DFT results

## hexagonal BaBe$_3$O$_4$ (space group P-62c, hexagonal), neutral beryllium-site vacancy (4-fold site), 64 atoms/cell
DFT-PBE results
calculated max. energy gap near E$_F$: 4.220 eV
calculated electronic gap between occupied and empty levels: 0.000 eV

## tetragonal Li$_4$PbSe$_2$I$_2$ (space group P4/mmm, tetragonal)
DFT-HSE06 results
calculated max. energy gap near E$_F$: 1.486 eV
calculated electronic gap between occupied and empty levels: 1.486 eV

## α-cristobalite SiO$_2$ (space group P4$_1$2$_1$2, tetragonal), neutral oxygen-site vacancy, 24 atoms/cell
HSE06@PBE results
calculated max. energy gap near E$_F$: 7.035 eV
calculated electronic gap between occupied and empty levels: 7.035 eV
measured: undoped SiO2 (quartz, P3121): band gap = 9.0 eV (approximate)

## orthorhombic HfGeO$_4$ (space group Cmmm, orthorhombic)
HSE06@PBE results
calculated max. energy gap near E$_F$: 3.185 eV
calculated electronic gap between occupied and empty levels: 3.185 eV

## tetragonal Li$_2$PbGeS$_4$ (space group I-42m, tetragonal), aluminum substituting for germanium, 1 out of 4
DFT-PBEsol results
calculated max. energy gap near E$_F$: 2.114 eV
calculated electronic gap between occupied and empty levels: 0.000 eV
measured: undoped Li2PbGeS4 (I-42m): band gap = 2.41 eV

## 2H-LiNbS$_2$
DFT-PBE results
calculated max. energy gap near E$_F$: 0.692 eV
calculated electronic gap between occupied and empty levels: 0.692 eV

## triclinic SnP$_2$O$_7$ (space group P-1, triclinic)
HSE03 results
calculated max. energy gap near E$_F$: 5.484 eV
calculated electronic gap between occupied and empty levels: 5.484 eV

## orthorhombic K$_2$BaSi$_4$ (space group Ima2, orthorhombic), neutral barium-site vacancy (16-fold site), 28 atoms/cell
PBE+D3 results
calculated max. energy gap near E$_F$: 0.824 eV
calculated electronic gap between occupied and empty levels: 0.824 eV

## α-MoTe$_2$, tungsten substituting for molybdenum, +2% (0001) epitaxial strain, dopant fraction 1/8
vdW-DF-cx results
calculated max. energy gap near E$_F$: 0.612 eV
calculated electronic gap between occupied and empty levels: 0.612 eV
measured: undoped MoTe2 (2H, P63/mmc): band gap = 1.0 eV

## GeSi2N4 (space group P21/m)
LAK results
calculated max. energy gap near E$_F$: 4.570 eV
calculated electronic gap between occupied and empty levels: 4.570 eV

## monoclinic LiH$_2$N (space group C2, monoclinic), neutral lithium-site vacancy (4-fold site), 32 atoms/cell
revPBE results
calculated max. energy gap near E$_F$: 2.988 eV
calculated electronic gap between occupied and empty levels: 0.000 eV

## ZnTe (space group F-43m), Sb substituting for Te, 1 in 16
DFT-PBEsol results
calculated max. energy gap near E$_F$: 1.192 eV
calculated electronic gap between occupied and empty levels: 0.000 eV
measured: undoped ZnTe (zincblende, F-43m): band gap = 2.3 eV

## MnO (space group R-3m), neutral O vacancy, 28-atom cell
DFT-HSE06 results
calculated max. energy gap near E$_F$: 2.438 eV
calculated electronic gap between occupied and empty levels: 2.438 eV
cell spin magnetic moment: 0.000 μB
largest single-site spin moment (m$_{max}$): 4.523 μB
measured: undoped MnO (Fm-3m): band gap = 4.1 eV (powder, O K-edge x-ray emission and absorption)

## CaPdBr6 (space group R-3), Pt substituting for Pd, 1 in 4
DFT-PBEsol results
calculated max. energy gap near E$_F$: 0.662 eV
calculated electronic gap between occupied and empty levels: 0.662 eV

## hexagonal ordered W$_{0.5}$Mo$_{0.5}$Se$_2$ (space group P-6m2, hexagonal), neutral antisite tungsten on the molybdenum sublattice, (0001)-oriented, in-plane biaxial strain of +0.75%, supercell size 24 atoms
DFT (LDA) results
calculated max. energy gap near E$_F$: 0.742 eV
calculated electronic gap between occupied and empty levels: 0.742 eV
measured: W0.5Mo0.5Se2 (monolayer, P63/mmc): optical gap = 1.57 eV (monolayer, 300 K, photoluminescence)

## orthorhombic ordered Sn$_{0.25}$Si$_{0.75}$O$_2$ (space group Cmmm, orthorhombic), neutral silicon-site vacancy (site 1 of 2), 24 atoms/cell
DFT-HSE06 results
calculated max. energy gap near E$_F$: 3.340 eV
calculated electronic gap between occupied and empty levels: 0.791 eV
cell spin magnetic moment: 4 μB
largest single-site spin moment (m$_{max}$): 0.683 μB